compound; symmetry; case; functional; result; lab value
NbTiSi; #127; -; DFT-r2SCAN; "density 5.90 g/cc; cohesive energy 5.96 eV atom⁻¹; DOS at E_F 0.62 per eV per atom"; -
Cs4Cd2I3Br5; P1; -; DFT-HSE06; calculated min. direct gap 4.34 eV; -
GaPd2Si; #4; -; DFT-r2SCAN; mean atomic volume 14.3 Å^3/atom; -
Ni5Ta4Si3; #38; -; DFT-PBE; "density 11.62 g/cc; energy relative to the most stable decomposition products 51 meV per atom; cohesive energy 6.39 eV atom⁻¹; DOS at E_F 1.17 per eV per atom"; -
Pt6CuLiO8; #25; NSP calculation; DFT-r2SCAN; calculated band gap E_g 0.00 eV; -
HfCuKS3; #63; -; DFT-HSE06; calculated min. direct gap 1.68 eV; band gap 1.7 eV (powder, diffuse reflectance)
Ni6Si2As; P-62m; -; DFT-r2SCAN; ΔH_f -0.40 eV atom⁻¹; -
Ba2YCrO6; Fm-3m; -; r²SCAN+U; "density 6.11 g/cc; energy relative to the most stable decomposition products 96 meV per atom"; -
VCrF4; #12; -; r²SCAN+U; density 3.89 g/cc; -
Cd4Pt2Ba; #136; -; DFT-PBE; calculated band gap E_g 0.00 eV; -
Si3ON3H; #9; -; DD-r²SCANH; calculated band gap E_g 8.78 eV; -
HgAgTlTe2; #62; -; G0W0 from r²SCAN (with r²SCAN's spin-orbit coupling added); "calculated direct bandgap E_g,dir (G0W0 with SOC) 0.76 eV; calculated ΔE_g (direct minus fundamental, SOC-corrected G0W0) 0.05 eV"; -
cesium hydrosulfide (CsSH); #99; -; DFT-r2SCAN; mean atomic volume 26.8 Å^3/atom; -
Sm3(BO3)S3; P-1; -; DFT-r2SCAN; "density 5.77 g/cc; energy relative to the most stable decomposition products -9 meV per atom"; -
WMn2Si; #225; -; DFT-PBE; mean atomic volume 12.1 Å^3/atom; -
Pb2Li6O5; #12; -; DFT-r2SCAN; magnetic moment 0.00 μ_B/atom; -
Pb2BF7; #43; -; DFT-PBE; ΔH_f -2.55 eV atom⁻¹; -
ThLi2Ge2; #129; NSP calculation; DFT-r2SCAN; mean atomic volume 18.8 Å^3/atom; -
vanadium phosphorus trisulfide (VPS3); #36; -; DFT-r2SCAN; "density 2.91 g/cc; energy relative to the most stable decomposition products -42 meV per atom; cohesive energy 4.17 eV atom⁻¹"; -
VCaO3; #99; -; r²SCAN+U; "density 4.05 g/cc; energy relative to the most stable decomposition products 66 meV per atom"; VCaO3 (perovskite type, Pnma): density 4.291 g/cm³ (X-ray cell volume)
FeLiCl4; #31; -; DFT-PBE; "largest atomic magnetic moment 3.64 μ_B; magnetization 0.00 T; energy advantage of parallel spin alignment over the best alternative arrangement -3 meV per magnetic atom"; -
VWFe; I4mm; -; DFT-r2SCAN; magnetic moment 0.41 μ_B/atom; -
Sn4AuCs3; #44; -; r²SCAN with spin-orbit coupling; "r2SCAN spin splitting at the valence band maximum 29 meV; CBM spin splitting (r2SCAN) 20 meV; Rashba coupling strength α_R at the bottom of the conduction band in r2SCAN 0.37 eV Å; proportion of conduction band edge spin polarization along one axis, r2SCAN meta-GGA 92 %; r2SCAN overall share of conduction-band-edge spins along a single axis 89 %"; -
NbSnS3; #14; -; DFT-r2SCAN; magnetic moment 0.00 μ_B/atom; -